{"compound": "AsAuSi", "space_group": "R3m", "system": "+1.5% uniaxial strain along [11-20]", "method": "DFT (PBEsol)", "remark": "without LO-TO splitting", "highest Γ-point phonon frequency [cm⁻¹]": 481}
{"compound": "C2GeSTi4", "space_group": "P-6m2", "method": "DFT (r2SCAN)", "density [g/cm3]": 5.151, "⟨d_NN⟩ [Å]": 2.257, "a [Å]": 3.144, "c-axis lattice parameter [Å]": 12.06, "average distance from the Ti site to its 3 nearest neighbors [Å]": 2.140}
{"compound": "Cd4MgTe5", "space_group": "I-4m2", "method": "WC", "m_e* [mₑ]": 0.08}
{"compound": "CuO", "space_group": "P42/mmc", "method": "DFT (r2SCAN)", "K_0 [GPa]": 163}
{"compound": "Ni2RhZr3", "space_group": "P4/mmm", "method": "DFT (PBEsol)", "remark": "without LO-TO splitting", "highest Γ-point phonon frequency [cm⁻¹]": 186}
{"compound": "BiS4Sb3Te2", "space_group": "Pm", "method": "rVV10", "K_0 [GPa]": 32}
{"compound": "Zr2Zn3Ge", "space_group": "Pmm2", "method": "hybrid DFT (HSE06)", "E_f [eV/atom]": -0.42}
{"compound": "MgCo3Al2", "space_group": "P4/mmm", "method": "PBEsol+DMFT", "largest persistent d-electron local moment in the paramagnet [μB]": 0.120, "instantaneous d-shell moment (maximum over sites) [μB]": 1.325, "quasiparticle mass enhancement": 1.410}
{"compound": "orthorhombic copper(II) telluride", "system": "+4.5% biaxial strain in the (001) plane", "measured": "unstrained CuTe (Pmmn): volume 22.45 Å³/atom (diffraction)", "method": "r2SCAN+rVV10", "atomic volume [Å³/atom]": 23.5}
{"compound": "CoCuPt", "space_group": "P4/nmm", "method": "DFT (r2SCAN)", "a [Å]": 2.694, "c-axis lattice parameter [Å]": 10.46, "density [g/cm3]": 13.89, "⟨d_NN⟩ [Å]": 2.529}
{"compound": "AgAl6CuW4", "space_group": "C2/m", "method": "hybrid DFT (HSE06)", "wavenumber of the lowest-lying optical phonon at the Brillouin zone centre (negative if imaginary) [cm⁻¹]": 31.44}
{"compound": "B3InN4", "space_group": "Pm", "method": "sX-LDA", "atomic volume [Å³/atom]": 8.4}